Simulation summary

Within r²SCAN, the zirconium selenide Zr$_2$Se [Pnnm, orthorhombic] is found to have a compression modulus of 125 GPa.

Within r²SCAN, the barium neodymium indium oxide BaNdInO$_4$ [P2$_1$/c, monoclinic] is found to have a compression modulus of 111 GPa.

Within r²SCAN, lithium dichromate (Li$_2$Cr$_2$O$_7$) [C2/c, monoclinic] is found to have a compression modulus of 36 GPa.

AuV47N24 [Cm] was studied in r²SCAN, where its compression modulus equals 281 GPa.

Within r²SCAN, VCoPt$_2$ intermetallic [P4/mmm, tetragonal] is found to have a compression modulus of 219 GPa.

ordered Mg$_{0.8}$Hg$_{0.2}$S [R3m, rhombohedral] was studied in r²SCAN+rVV10, where its compression modulus equals 61 GPa.

the yttrium nickel silicide Y$_2$NiSi [P2$_1$/m, monoclinic] was studied in r²SCAN, where its compression modulus equals 82 GPa.

the nickel tin phosphide NiSnP [Pbca, orthorhombic] was studied in r²SCAN, where its compression modulus equals 114 GPa.

Within r²SCAN, DyCuSn intermetallic [P6$_3$mc, hexagonal] is found to have a compression modulus of 86 GPa.

Cs3CoBr5 [I4/mcm] was studied in r²SCAN+rVV10, where its compression modulus equals 14 GPa.

Rb6SBr4 [R-3c] was studied in r²SCAN+rVV10, where its compression modulus equals 12 GPa.

Within r²SCAN, CuGaOSe [P2$_1$/c, monoclinic] is found to have a compression modulus of 42 GPa.

La$_3$Ni$_3$Al intermetallic [Cmcm, orthorhombic] was studied in r²SCAN, where its compression modulus equals 64 GPa.

the scandium nickel arsenide ScNi$_4$As$_2$ [P4$_2$/mnm, tetragonal] was studied in r²SCAN, where its compression modulus equals 169 GPa.

the lanthanum indium telluride La$_4$InTe$_3$ [I4/mmm, tetragonal] was studied in r²SCAN+rVV10, where its compression modulus equals 55 GPa.

Within r²SCAN, the hafnium rhenium oxide Hf$_{15}$ReO$_{32}$ [P1, triclinic] is found to have a compression modulus of 213 GPa.

MnP-type NiSi [Pnma] was studied in r²SCAN+rVV10, where its compression modulus equals 185 GPa. Experiment gives NiSi (Pnma) a bulk modulus of 165 GPa (powder, 300 K, synchrotron X-ray diffraction in a diamond anvil cell).

Be2Sn2AsP3 [C2] was studied in r²SCAN, where its compression modulus equals 76 GPa.

YMgRhIn3 [Pmma] was studied in r²SCAN, where its compression modulus equals 81 GPa.

the potassium platinum thallium boride KPt$_6$TlB$_2$ [P6/mmm, hexagonal] was studied in r²SCAN+rVV10, where its compression modulus equals 162 GPa.

Within r²SCAN+rVV10, ordered Mg$_{0.5}$Hg$_{0.25}$Cd$_{0.25}$S [Pmn2$_1$, orthorhombic] is found to have a compression modulus of 61 GPa.

C [Fd-3m] was studied in r²SCAN, where its compression modulus equals 451 GPa. Measurements on it find a bulk modulus of 443 GPa (diamond, polycrystal, CVD diamond).

the nickel tantalum oxide Ni$_4$Ta$_2$O$_9$ [P-3c1, trigonal] was studied in r²SCAN, where its compression modulus equals 195 GPa.

Within r²SCAN+rVV10, rock-salt yttrium monosulfide [Fm-3m, cubic] is found to have a compression modulus of 103 GPa. Experimentally, it has a bulk modulus of 96.95 GPa.

Within r²SCAN+rVV10, cesium magnesium hexacyanoferrate(II) (Cs$_2$MgFe(CN)$_6$) [Fm-3m, cubic] is found to have a compression modulus of 58 GPa.

Ta2BS [P63/mmc] was studied in r²SCAN+rVV10, where its compression modulus equals 207 GPa.

Within r²SCAN+U, ZnNiAs$_2$O$_7$ [P2$_1$/c, monoclinic] is found to have a compression modulus of 115 GPa.

the scandium antimonide Sc$_4$Sb$_3$ [I-43d, cubic] was studied in r²SCAN, where its compression modulus equals 76 GPa.

Hf3Be2B4 [C2/m] was studied in r²SCAN, where its compression modulus equals 209 GPa.

Y$_3$SbTe$_2$ [P-3m1, trigonal] was studied in r²SCAN+rVV10, where its compression modulus equals 67 GPa.

arsenolite (arsenic trioxide) [Fd-3m, cubic] was studied in r²SCAN+rVV10, where its compression modulus equals 15 GPa. In experiments on it, the bulk modulus is 10.78 GPa (high-pressure XRD).

ZrCoSn intermetallic [P-62m, hexagonal] was studied in r²SCAN, where its compression modulus equals 141 GPa.